[GGA-PBEsol] MgCdZn4Se2Te4 (space group C222), +1.2% shear strain between [100] and [010]: lowest optical phonon at the zone centre (negative if imaginary) = 40.13 cm⁻¹
[LDA] Mg4Zn2S4TeSe (space group Cm): hole mass (harmonic mean over directions) = 0.526 m_e, energy of mixing from Mg2ZnS2Se and Mg2ZnS2Te in the Cmc21 structure = 4.301 meV/atom
[r²SCAN] Ba4Cd4SiGe3 (space group I4mm): density = 5.946 g/cm³, mean distance to the nearest neighbour = 3.055 Å, lattice constant a = 6.630 Å, lattice constant c = 15.82 Å, mean distance from the Ba site to its 9 nearest neighbours = 3.485 Å
[r²SCAN] MgTiO3 (space group Cmcm): hole mass (harmonic mean over directions) = 0.789 m_e
[HSE] RhAl3 (space group Cmcm) (remark: doubtful: it includes the strain energy of another functional's geometry): formation energy = -0.66 eV/atom
[SevenNet-l3i5 (machine-learned potential)] ScAgCuGa (space group F-43m): formation energy = -0.32 eV/atom
[HSE] HfPdCuIn (space group F-43m): formation energy = -0.57 eV/atom
[HSE] Cd5S3Te2 (space group I-4m2), -2.25% uniaxial strain along [001]: calculated band gap = 1.40 eV; vs expt.: CdS0.6Te0.4 (alloy): optical gap = 1.54 eV (film, direct allowed transition, Tauc plot)
[PET-MAD-S 1.6 (machine-learned potential)] MgGa2GeN4 (space group Pmm2): formation energy = -0.64 eV/atom
[AM05] Al3Rh3Ni2PdZn3 (space group Imm2) (remark: doubtful: it includes the strain energy of another functional's geometry): energy of mixing from AlRhPdZn and AlRhNiZn in the F-43m structure = 2.660 meV/atom
[GGA-PBEsol] In2Ga2As3Sb (space group P3m1), (0001) in-plane biaxial strain of -0.5%: volume = 26.7 Å³/atom
[r²SCAN] Ag2HgPbSTe3 (space group Cm): lowest optical phonon at the zone centre (negative if imaginary) = 22.49 cm⁻¹
[r²SCAN] Ta3NbCo4Ge4 (space group P-43m), -0.5% uniaxial deformation along [110] (remark: without LO-TO splitting): highest zone-center phonon frequency = 321 cm-1
[r2SCAN+D3(BJ)] SiBr4 (space group I-42m), at 4 GPa: volume = 26.5 Å³/atom; vs expt.: SiBr4 (P21/c) at ambient pressure: volume = 33.91 Å³/atom (147 K, diffraction)
[PET-OMat-S (machine-learned potential)] B3AlP3As (space group Pmm2): volume = 14.2 Å³/atom
[GGA-PBEsol] BeGeN2 (space group I-42d): elastic Debye temperature = 851.7 K
[AM05] Pd3Mg2In (space group P-3m1): density of states within about 0.4 eV of the Fermi level = 0.375 states/eV per atom, energy of mixing from PdIn and PdMg in the Pm-3m structure = -42.12 meV/atom
[r²SCAN] GaAl3BP5 (space group R3m), (0001) in-plane biaxial strain of -1%: lowest optical phonon at the zone centre (negative if imaginary) = 70.22 cm⁻¹
[HSE] H4NF (space group P-43m), sheared by +4.5% between the [110] and [001] axes: calculated band gap = 8.55 eV
[HSEsol+SOC] InSnSb (space group P3m1), +1.5% uniaxial deformation along [0001]: density of states within about 0.2 eV of the Fermi level = 0.299 states/eV per atom, mean Fermi velocity = 10.60 10⁵ m/s, uniaxial stress, positive in tension = 0.556 GPa
[OFR2] Mg6TiNb2Pb3 (space group C2/m): density of states within about 0.4 eV of the Fermi level = 0.621 states/eV per atom, energy of mixing from Mg2TiPb and Mg2NbPb in the P4/mmm structure = -2.558 meV/atom
[PET-MAD-S 1.6 (machine-learned potential)] BeCd4S2Te3 (space group R3m) (remark: without LO-TO splitting): highest zone-center phonon frequency = 567 cm-1
[PET-MAD-S 1.6 (machine-learned potential)] Al3P2Bi (space group P-4m2): shear modulus (Hill average) = 37.25 GPa, Young's modulus (Hill average) = 94.17 GPa, elastic constant C11 = 117.8 GPa, elastic constant C12 = 32.30 GPa, elastic constant C13 = 49.45 GPa, elastic constant C33 = 100.9 GPa
[PET-MAD-S 1.6 (machine-learned potential)] Na2TiF6 (space group P-62m): shear modulus (Hill average) = 31.79 GPa, Young's modulus (Hill average) = 82.95 GPa, elastic constant C11 = 127.9 GPa, elastic constant C12 = 66.97 GPa, elastic constant C13 = 34.67 GPa, elastic constant C33 = 115.7 GPa